Calculated properties

Calculations on VCoGe (P6₃/mmc, No. 194) (under biaxial strain of -2.4% in the (0001) plane) with r²SCAN yield a lattice parameter a of 3.988 angstrom, a lattice parameter c of 5.201 angstrom, a theoretical density of 8.463 g cm⁻³, a mean nearest-neighbor separation of 2.402 angstrom, a minimum distance from Ge to its nearest neighbors of 2.302 angstrom and a distance from Ge to its farthest first-shell neighbor of 2.644 angstrom.
With r2SCAN0, we obtain for SrPb5S6 (C2/m) a V/N of 26.6 Å³/atom.
Calculations on Ti₃Cu₄ (I4/mmm, No. 139) (ε_[001] = +0.5%, uniaxial) with HSE yield a DOS within ~0.2 eV of E_F of 0.306 states/eV per atom, a spin polarization ratio near the Fermi energy of -3.58 %, a max. atomic spin moment m_s of 0.574 μ_B, an energy difference ΔE with respect to the unstrained lattice of 0.117 meV per atom and a uniaxial stress σ (positive in tension) of 0.688 GPa. In experiments on unstrained Ti3Cu4 (I4/mmm), the ordered moment is 0.17 μB (single crystal, for Ti, 5 K, single-crystal neutron diffraction).
Calculations on Mg2YFe2 (I4/mmm) with r2SCAN+SOC yield a DOS within ~0.2 eV of E_F of 0.574 states/eV per atom, a max. atomic spin moment m_s of 2.520 μ_B and a largest orbital moment magnitude on any atom of 0.052 μ_B.
With rVV10, we obtain for CaRe2O8 (P-3m1) an elastic stiffness constant C13 of 17.06 GPa, an elastic stiffness constant C33 of 17.28 GPa, an elastic stiffness constant C44 of 24.25 GPa and a ν_H of 0.236.
Calculations on BaLu₂O₃ (P-3m1, No. 164) with AM05+U+SOC yield a DOS within ~0.2 eV of E_F of 0.366 states/eV per atom.
With r2SCAN+D3(BJ), we obtain for HfMoS3Te (P3m1) (at 2 GPa) a V/N of 20.4 Å³/atom.
With HSE, we obtain for Mn₂SnS₄ (Cmmm, No. 65) (sheared by +0.75% between the [010] and [100] axes) a theoretical minimum direct band gap of 2.099 eV, a max. atomic spin moment m_s of 4.546 μ_B, an energy difference ΔE with respect to the unstrained lattice of 0.132 meV per atom and a shear stress of 0.276 GPa.
With r²SCAN, we obtain for TaV₂SiC₄ (P3m1, No. 156) a V/N of 11.8 Å³/atom.
With HISS+SOC, we obtain for Be₂Si₂Bi₃Sb (C2, No. 5) a V/N of 25.9 Å³/atom.
Calculations on CsSrCO3F (P-6m2) (+1.5% biaxial strain in the (11-20) plane, other dimensions held) with r²SCAN yield a lowest optical-branch frequency at the BZ center (negative for an imaginary mode) of 84.83 cm^-1, an ε_∞ (isotropic average) of 2.409 and a mean long-wavelength refractive index of 1.552.
With HSE, we obtain for AgCd2BO4 (I-42m) (on the lattice of AgZn2BO4) a theoretical minimum direct band gap of 2.567 eV.
Calculations on Pt5PdGe2Si (Amm2) with SevenNet-0 (machine-learned potential) yield a V/N of 15.6 Å³/atom.
With PBEsol on HSE06 bands+SOC, we obtain for Ga₂AlNP₂ (Imm2, No. 44) (under biaxial strain of -2% in the (001) plane) an electron mobility (directional average, 300 K) of 1411 cm² V⁻¹ s⁻¹, a mean mobility of electrons parallel to the strained plane at T = 300 K of 1234 cm² V⁻¹ s⁻¹, an electron mobility perpendicular to the strained plane at 300 K of 1767 cm² V⁻¹ s⁻¹, a p-type carrier mobility at 300 K (orientational average) of 170.2 cm² V⁻¹ s⁻¹ and a μ_p normal to the strained plane at 300 K of 75.07 cm² V⁻¹ s⁻¹.
Calculations on zinc carbodiimide (R-3m, No. 166) with HSE yield a theoretical minimum direct band gap of 4.700 eV.
Calculations on In4SeS3 (Cm) with vdW-DF3-opt2 yield a theoretical electronic band gap of 0.53 eV.